Simulation summary

According to r2SCAN meta-GGA, CrGe4 (space group #164) has a maximum local moment m_max of 2.81 μB.
According to r2SCAN meta-GGA, AlNb4O10 (space group #136) (remark: the magnetic order is undecided) has a maximum local moment m_max of 0.21 μB, a μ_0M_s of 0.07 T, an absolute spin polarisation at the Fermi level of 86 % and a lowest energy among non-FM spin configurations, referenced to FM of 0.0 meV per magnetic atom.
At the r2SCAN meta-GGA level, Ag2SiO3(O2) (space group #4) shows a maximum local moment m_max of 0.57 μB, a μ_0M_s of 0.00 T and a lowest energy among non-FM spin configurations, referenced to FM of -8 meV per magnetic atom.
At the DFT (PBEsol) level, Co2Pd3CuZn6 (space group #164) shows a maximum local moment m_max of 0.65 μB, a μ_0M_s of 0.00 T, an absolute spin polarisation at the Fermi level of 0.00 % and a lowest energy among non-FM spin configurations, referenced to FM of -6 meV per magnetic atom.
According to r2SCAN meta-GGA, Gd2MoO5 (space group #84) has a maximum local moment m_max of 6.84 μB, a μ_0M_s of 0.00 T and a lowest energy among non-FM spin configurations, referenced to FM of -3 meV per magnetic atom.
According to r2SCAN meta-GGA, K3Ta2TcO8F (space group #65) has a maximum local moment m_max of 1.29 μB, a μ_0M_s of 0.00 T and a lowest energy among non-FM spin configurations, referenced to FM of -439 meV per magnetic atom.
At the r²SCAN+U level, CuCo3O4 (space group #12) shows a maximum local moment m_max of 2.55 μB and a lowest energy among non-FM spin configurations, referenced to FM of -32 meV per magnetic atom.
According to r2SCAN meta-GGA, MnFe6Al3 (space group #11) has a maximum local moment m_max of 3.26 μB, a μ_0M_s of 1.65 T, an absolute spin polarisation at the Fermi level of 21 % and a lowest energy among non-FM spin configurations, referenced to FM of 26 meV per magnetic atom.
At the r2SCAN meta-GGA level, CeCoB4 (space group #55) shows a maximum local moment m_max of 1.22 μB, a μ_0M_s of 0.00 T, an absolute spin polarisation at the Fermi level of 0.00 % and a lowest energy among non-FM spin configurations, referenced to FM of -63 meV per magnetic atom.
According to r2SCAN meta-GGA, Cr6C (space group P21/m) has a maximum local moment m_max of 2.73 μB, a μ_0M_s of 0.00 T, an absolute spin polarisation at the Fermi level of 0.00 % and a lowest energy among non-FM spin configurations, referenced to FM of -280 meV per magnetic atom.
According to r²SCAN+U, brownmillerite Sr2Co2O5 (space group #62) has a maximum local moment m_max of 2.83 μB and a μ_0M_s of 0.00 T. When SrCoO2.5 (Ima2) is measured, the ordered moment is 3.12 μB (for Co, give or take 0.13, the larger of two, on the octahedral site, at 10 K, by neutron diffraction, on a powder).
At the r2SCAN meta-GGA level, FeNbTe (space group #216) shows a maximum local moment m_max of 0.87 μB, a μ_0M_s of 0.17 T, an absolute spin polarisation at the Fermi level of 70 % and a lowest energy among non-FM spin configurations, referenced to FM of 26 meV per magnetic atom.